First-principles data

HSE gives AuCs2Sb in Cmcm, No. 63 a volume of 43.1 Å³ per atom.
r²SCAN gives Sn2Ni2La in I4/mmm, No. 139 a density of 8.07 g/cm³, an energy above competing phases of 41 meV/atom, a cohesive energy of 4.49 eV/atom and a states at Fermi level of 0.59 per eV per atom.
r²SCAN+rVV10 predicts that NaSrAu2Sb2 in P3m1 (no spin) has an energy of formation of -0.66 eV per atom.
HSE predicts that RbSrF3 in R-3 has a calculated least direct gap of 8.02 eV.
r²SCAN predicts that Sn5Rh3La2 in Ibam, No. 72 has a density of 8.61 g/cm³, an energy above competing phases of -16 meV/atom, a cohesive energy of 4.84 eV/atom and a states at Fermi level of 0.48 per eV per atom.
r²SCAN predicts that Ga2HgGeP4 in I-4, No. 82 has an energy of formation of -0.24 eV per atom.
r²SCAN gives AuCsTeO5 in Cmcm, No. 63 an energy of formation of -1.03 eV per atom.
diffusion Monte Carlo on cohesion (with LDA's fixed nodes, against r²SCAN+rVV10) predicts that SbSeI (antimony selenide iodide) in P3m1, No. 156 has a correction by diffusion Monte Carlo to the cohesive energy of -0.24 eV per atom.
Measurements on NaFeO2 (R-3m) find a saturation moment per atom of 1.25 μB (in a saturating field, pulsed-field magnetization to 25 T). Measurements on NaFeO2 (β, Pna21) find an ordered moment of 4.2 μB (for Fe, 290 K). PBE+U predicts that γ-sodium ferrite has a largest atomic moment of 3.59 μB, a magnetisation of 0.00 T and a lead of parallel spins over the best other order of -345 meV per magnetic atom.
r²SCAN predicts that Fe4MnLi3O8 in P-42m, No. 111 has a largest atomic moment of 3.95 μB, a magnetisation of 0.04 T, a size of the spin polarisation at Fermi level of 18 % and a lead of parallel spins over the best other order of -92 meV per magnetic atom.
r²SCAN gives FeRuF8 in C2/m an energy of formation of -2.20 eV per atom.
r²SCAN predicts that Ca2ZnAl2N4 in C2/c has a calculated least direct gap of 2.99 eV.
r²SCAN gives AgCa2Si3 in Fmmm, No. 69 an energy of formation of -0.52 eV per atom.
r²SCAN gives YPdZn in P-62m a bulk modulus of 96 GPa.
r²SCANh predicts that Be4In5Ir3S16 in P-1 has a net moment of 0.00 μB per atom.
r²SCAN gives Be2BaAs2 in P-3m1, No. 164 an energy of formation of -0.67 eV per atom.